First-principles data

Nb2W [I4/mmm] / PBEsol / volume: 17 Å^3/atom
K₄SnPbSe₂Te₂ [Pm] / PET-OMAD-S (machine-learned potential) / volume: 39 Å^3/atom
Cu8SiGe3 [I4mm] / PET-OMAD-S (machine-learned potential) / volume: 13 Å^3/atom
Rb2K2Mg4Bi3Sb [I4mm] / PET-OMAD-S (machine-learned potential) / volume: 34 Å^3/atom
Hf4Si4Te3S [I4mm] / PBEsol / volume: 20 Å^3/atom
Ra₂SrPtO₆ [Fm3̄m] / PET-MAD-S 1.6 (machine-learned potential) / volume: 16 Å^3/atom
Mn₂ZnO₆ [P3̄1m] / PBEsol / volume: 9 Å^3/atom
Nb₂GaB [P6₃/mmc] / r²SCAN / volume: 15 Å^3/atom
InGa₃TeSe₃ [Cm] / HSE06+D3 / volume: 28 Å^3/atom
SrAgP [P6₃/mmc] / PET-OMAD-S+D3(BJ) (machine-learned potential) / volume: 21 Å^3/atom; vs measured: volume 23.09 Å³/atom (diffraction)
Sc₄Zr₃TiCo₈ [Pm3̄m] / PBEsol / volume: 15 Å^3/atom
As3SeS2Cl3 [R3] / MACE-MPA-0+D3(BJ) (machine-learned potential) / volume: 25 Å^3/atom
La6Te3SeS2 [C2/m] / PET-MAD-S 1.6 (machine-learned potential) / volume: 30 Å^3/atom
Cu₂HgSiSSe₃ [Cm] / r²SCAN / volume: 22 Å^3/atom
Na₃LiO₄ [Amm2] / PBEsol / volume: 14 Å^3/atom
K₂LiAgTiS₄ [P1] / PBEsol / volume: 24 Å^3/atom
Cu₂HfSe₃ [P2₁/m] / rev-vdW-DF2 / volume: 21 Å^3/atom
CsKO₈Cl₂ [R3̄m] / PBEsol / volume: 17 Å^3/atom
TaCoAl [P6̄2m] / r²SCAN / volume: 14 Å^3/atom
Ba₄Sn₂Bi₅ [P2/m] / r²SCAN / volume: 38 Å^3/atom
SrMgAu₂Ga₂ [C2/m] / MACE-MPA-0 (machine-learned potential) / volume: 22 Å^3/atom
LaAg₂SnGe [I4mm] / PET-OMAD-S (machine-learned potential) / volume: 22 Å^3/atom
V₃Ru₄Zn [R3̄m] / PET-OMat-S (machine-learned potential) / volume: 14 Å^3/atom
Hf₅TiSi₄ [P4/m] / SOGGA / volume: 17 Å^3/atom
Ba₂Cu₂TeSe₂ [P1̄] / PET-OMat-S+D3(BJ) (machine-learned potential) / volume: 27 Å^3/atom
Hf₂Ta₃Si₄ [P2₁/c] / PET-MAD-S 1.6 (machine-learned potential) / volume: 16 Å^3/atom
NaLa₂TlSe₂S₂ [P2/m] / WC / volume: 29 Å^3/atom
HfTaCN [P3m1] / PET-MAD-S 1.6 (machine-learned potential) / volume: 11 Å^3/atom
Co₂SiGe [Cm] / PBEsol / volume: 12 Å^3/atom
trilithium bismuthide (Li₃Bi) [Cmcm] / SevenNet-l3i5 (machine-learned potential) / volume: 21 Å^3/atom
Ga₃Al₂P₅ [C2] / r²SCAN / volume: 20 Å^3/atom
ZrNbRu₂ [Fm3̄m] / r²SCAN / volume: 16 Å^3/atom